{"compound": "rhombohedral NaLaIn2Cl6", "space_group": "R3", "method": "GGA-PBEsol", "volumetric mass density [g/cc]": 3.268, "mean NN distance [Å]": 2.829, "a-axis lattice constant [Å]": 7.579, "unit-cell edge length c [Å]": 18.52, "average Na-site bond length (6 nearest neighbors) [Å]": 2.810}
{"compound": "rhombohedral Mg2GaVO6", "space_group": "R3", "method": "r²SCAN", "cell volume per atom [A^3/atom]": 9.9}
{"compound": "Co3PtNi2", "space_group": "I41/amd", "method": "r²SCAN", "remark": "doubtful: it includes the strain energy of another functional's geometry", "E_f [eV/atom]": -0.06}
{"compound": "monoclinic chlorine monofluoride (ClF)", "space_group": "P21/c", "method": "B3LYP", "calculated E_g^dir [eV]": 4.167}
{"compound": "tetragonal ScSb2O4Cl", "space_group": "P4/mmm", "system": "at the lattice parameters of LuSb2O4Cl", "method": "HSE", "calculated bandgap energy [eV]": 1.79}
{"compound": "hexagonal NaScAsH", "space_group": "P63mc", "system": "at the lattice parameters of NaAlAsH", "method": "DD-RSH-CAM", "calculated bandgap energy [eV]": 2.78}
{"compound": "black orthorhombic cesium lead triiodide", "method": "r²SCAN", "a-axis lattice constant [Å]": 10.68, "length of lattice vector b [Å]": 4.849, "unit-cell edge length c [Å]": 18.02, "volumetric mass density [g/cc]": 5.133, "mean NN distance [Å]": 3.337, "shortest Pb nearest-neighbor distance [Å]": 3.096, "measured": "a = 10.45, b = 4.796, c = 17.76 Å (single crystal, 295 K, single-crystal X-ray diffraction, on the paper's own axes)"}
{"compound": "orthorhombic YZn4In", "space_group": "Cmmm", "method": "GGA-PBEsol", "DOS within ~0.2 eV of E_F [states/eV per atom]": 0.307}